First-principles data

With HSE06+D3, we obtain for a substitutional As impurity at the Sb site (As(Sb)) in tetradymite-type Sb2SeTe2 (3.85% As substitution) (remark: doubtful: the k-mesh, or the interpolation on it, may be too coarse) a calculated width of the largest electronic gap close to E_F of 0.341 eV and a calculated electronic gap between occupied and empty levels of 0.341 eV. As measured, undoped Sb2SeTe2 (R-3m) has a band gap of 0.34 eV (296 K, optical transmission).
Calculations on beta-tin tetraborate with rVV10 yield a calculated width of the largest electronic gap close to E_F of 3.572 eV and a calculated electronic gap between occupied and empty levels of 3.572 eV.
Calculations on neutral F at an interstitial site (F(i)) in AlTi2BaO6 (Cm, No. 8) (simulation box of 30 atoms) with hybrid DFT (HSE06) yield a calculated width of the largest electronic gap close to E_F of 1.809 eV, a calculated electronic gap between occupied and empty levels of 1.423 eV, a total spin magnetic moment of the cell of 2 μB and a largest on-site spin moment of 0.766 μB.
Calculations on a neutral S vacancy defect (v(S)) (site 2 of 6) in YNaP2S6 (P-1, No. 2) (simulation box of 40 atoms) with hybrid DFT (HSE06) yield a calculated width of the largest electronic gap close to E_F of 3.390 eV and a calculated electronic gap between occupied and empty levels of 3.390 eV.